Computed values

DFT-PBEsol gives CoCuAl (I4mm) a density of 7.174 g/cm³, a mean distance to the nearest neighbour of 2.430 Å, a lattice constant a of 2.836 Å, a lattice constant c of 8.605 Å and a mean distance from the Cu site to its 14 nearest neighbours of 2.639 Å.
HSE06+D3 gives C10H7F2N3O (P-1) (at 2 GPa) (remark: doubtful) a hole mass (harmonic mean over directions) of 1.889 m_e.
DFT-r2SCAN gives delafossite AgAlO2 (R-3m) an elastic constant C33 of 510.3 GPa, an elastic constant C44 of 16.98 GPa and a Poisson's ratio (Hill average) of 0.338.
DFT-PBEsol gives orthorhombic Pb₂Hg₂S₃Te (Pmmm) a volume of 24.8 Å³ per atom.
DFT-HSE06 predicts that ZrCdAl2 (P4/mmm) (on the lattice of ZrGaAl2) has a density of states within about 0.2 eV of the Fermi level of 0.205 states/eV per atom, a mean Fermi velocity of 9.681 10⁵ m/s, a shear modulus (Hill average) of 89.73 GPa, a Young's modulus (Hill average) of 222.2 GPa, an elastic constant C11 of 257.3 GPa and an elastic constant C12 of 111.8 GPa.
r²SCAN+rVV10 predicts that hexagonal tungsten disulfide (WS₂) (P6̄m2) (under 1.5 GPa pressure) has a volume of 19.1 Å³ per atom. Measurements on WS2 (R3m) at ambient pressure find a volume of 17.74 Å³/atom (diffraction).
SevenNet-l3i5 (machine-learned potential) gives tetragonal MnCo₂Al₃ (P4/mmm) a bulk modulus of 183 GPa.
SevenNet-0 (machine-learned potential) predicts that hexagonal ZrNi₂Ge (P6₃/mmc) (+2.4% (0001) biaxial strain, out-of-plane dimension fixed) has an energy relative to the unstrained cell of 16.70 meV/atom and a mean in-plane stress, positive in tension of 7.349 GPa.